DFT results

DFT-PBE gives CdO<sub>6</sub>Sn<sub>2</sub>Zn in R3 a formation energy from the elements of -1.46 eV per atom.

HSE06@PBE predicts that the (10-10) face of BaBiLi in P-62m (t<sub>film</sub> = 21.8 Å) has an ionisation energy of 2.94 eV.

EAM (force field) predicts that ordered W<sub>0.5</sub>Mo<sub>0.5</sub> in P4/mmm has a volume of 15.8 Å³/atom.

DFT-PBE gives the (110) surface of AlSb in F-43m (6.5 Å film) a work function of 4.92 eV. When the (110) surface of AlSb (F-43m) is measured, the work function is 4.86 eV ((110) face).

DFT-PBEsol predicts that the (1 0 0) face of zirconium germanate in I-4m2 (t<sub>film</sub> = 3.9 Å) has an ionisation energy of 7.75 eV.

revPBE+D3(BJ) predicts that the (1 0 0) face of ordered Si<sub>0.5</sub>Sn<sub>0.5</sub> in Imm2 (8.4 Å film with H-terminated surfaces) has a CBM depth below vacuum of 3.20 eV.

WC gives the (10-10) face of Br<sub>3</sub>CsZr in P6<sub>3</sub>/mmc (t<sub>film</sub> = 20.7 Å) a DOS near E<sub>F</sub> (about ±0.2 eV) of 0.514 states/eV per atom.

PBE+D3(BJ) predicts that a sheet of 1T-TiSe2 in P-3m1 (3 layers) has a DOS near E<sub>F</sub> (about ±0.2 eV) of 0.289 states/eV per atom.

DFT-PBE gives Sc8Al7Au in I4/mmm (close pair) (remark: doubtful) an E<sub>int</sub> of the pair (< 0 for attraction) of -0.254 eV.

DFT (LDA) gives MnCoNi2 in Pmmm (remark: not the ground state) a lattice constant a of 2.387 Å, a b of 3.527 Å, a lattice parameter c of 4.811 Å, a density ρ of 9.480 g/cc, a mean nearest-neighbor separation of 2.387 Å and a shortest interatomic distance of 2.386 Å.

DFT (LDA) gives a sheet of MoSn2S6 in R-3 (1 layer) (remark: doubtful: the cell's symmetry or starting geometry may have kept it from a lower structure) a cleavage energy E<sub>cl</sub> of 0.34 J/m^2.

GFN1-xTB (tight binding) gives SnGeSi10 in Cm a G<sub>VRH</sub> of 39.28 GPa, an E<sub>Hill</sub> of 101.4 GPa, a VRH Poisson's ratio of 0.291 and an empirically estimated Vickers hardness of 5.931 GPa.

hybrid DFT (HSE06) gives the P<sub>In</sub> (q = 0) defect in cubic indium(III) phosphide in F-43m (32 atoms per supercell) a calculated largest E<sub>g</sub> near the Fermi energy of 0.775 eV and a calculated electronic gap between occupied and empty levels of 0.775 eV. As measured, undoped InP (F-43m) has a band gap of 1.35 eV (300 K).

rev-vdW-DF2 gives a sheet of SnBiSbTe4 in R3m (2 layers) a harmonic mean of the directional hole effective masses of 0.355 mₑ.

DFT-PBE predicts that the (001) surface of FeB-type TiSi in Pnma (9.9 Å film) (remark: doubtful: it includes the strain energy of another functional's geometry) has a specific surface energy of 2.51 J/m^2.

DFT-PBEsol gives Co in Fm-3m a DOS near E<sub>F</sub> (about ±0.4 eV) of 1.144 states/eV per atom, a spin polarization near E<sub>F</sub> of -61.61 % and a maximum local spin moment of 1.611 Bohr magnetons. When Co (cubic close-packed (fcc), nanocrystalline, Fm-3m) is measured, the ordered moment is 1.8 μB (film, 21.6 nm, for Co, 300 K, SQUID magnetometry).

DFT (r2SCAN) gives the Si<sub>Al</sub> defect in Al<sub>2</sub>NiRu in Fm-3m (site fraction 1/16) a DOS near E<sub>F</sub> (about ±0.4 eV) of 0.376 states/eV per atom.

DFT-PBEsol gives B-tantala a mean Ta–neighbor distance (6 nearest neighbors) of 1.999 Å.

DFT-PBEsol predicts that GeHf<sub>4</sub>O<sub>16</sub>SiSn<sub>2</sub> in P-4m2 (remark: doubtful: the cell and its end members may not have kept one structure) has a formation energy referenced to the I-4m2 phases of Hf<sub>2</sub>SnSiO<sub>8</sub> and Hf<sub>2</sub>SnGeO<sub>8</sub> of 1.035 meV per atom.

RPBE predicts that the (0001) face of beta-silicon nitride in P6<sub>3</sub>/m (t<sub>film</sub> = 4.4 Å) has an ionisation energy of 5.72 eV.

DFT (r2SCAN) gives the (001) surface of InNbO4 in P2/c (5.1 Å film) a CBM depth below vacuum of 4.10 eV.

DFT-PBEsol predicts that Ba<sub>2</sub>NbO<sub>6</sub>Ru in P4/mmm has a DOS near E<sub>F</sub> (about ±0.4 eV) of 0.329 states/eV per atom, a spin polarization near E<sub>F</sub> of -16.41 % and a maximum local spin moment of 0.762 Bohr magnetons.

DFT (r2SCAN) predicts that SiO2 in P1 has a calculated largest E<sub>g</sub> near the Fermi energy of 6.461 eV and a calculated electronic gap between occupied and empty levels of 6.461 eV. As measured, SiO2 (phase not stated) has a band gap of 9.0 eV (indirect).

HSE06@PBE predicts that a 2D slab of antimony sulfide in R-3m (2-layer-thick film) has a calculated lowest direct band-gap energy E<sub>dir</sub> of 0.860 eV. Experimentally, bulk Sb2S3 (Pnma) has a smallest direct gap of 1.72 eV (single crystal, optical absorption).

DFT-PBEsol predicts that the (11-20) face of InNPSc in R3m (t<sub>film</sub> = 7.5 Å) has an ionisation energy of 4.97 eV.

DFT (r2SCAN) gives the (010) surface of AgCuAl in Imm2 (6.3 Å film) (remark: doubtful: it includes the strain energy of another functional's geometry) a specific surface energy of 1.42 J/m^2.

DFT (LDA) predicts that zinc blende Si<sub>0.5</sub>Ge<sub>0.5</sub> has a volume of 20.8 Å³/atom.

PET-OMat-S (machine-learned potential) predicts that As<sub>2</sub>MgSn in R3m has a volume of 28.7 Å³/atom.

DFT (r2SCAN) gives the (11-20) face of WC-type niobium mononitride (t<sub>film</sub> = 7.3 Å) (remark: doubtful: it includes the strain energy of another functional's geometry) a specific surface energy of 3.20 J/m^2.

DFT-PBEsol gives Zn substituting for B in w-BN in P63mc (1 in 18) a lattice constant a of 2.577 Å, a lattice parameter c of 4.274 Å, a mean distance between the dopant and its 4 nearest neighbours of 1.835 Å and a change in average atomic volume of 4.396 %.

r²SCAN+rVV10 predicts that the (1 1 0) face of magnesia in Fm-3m (t<sub>film</sub> = 13.4 Å) (remark: doubtful: it includes the strain energy of another functional's geometry) has a specific surface energy of 2.69 J/m^2. As measured, MgO (Fm-3m) has a mean surface energy of 1 J/m² (298 K, in vacuum).

DFT-PBE predicts that CdHgSe<sub>8</sub>Zn<sub>6</sub> in Cm has a density ρ of 5.509 g/cc, a mean nearest-neighbor separation of 2.507 Å, a lattice constant a of 28.21 Å, a b of 4.133 Å, a lattice parameter c of 7.148 Å and a cell angle beta (conventional cell) of 104.7 °.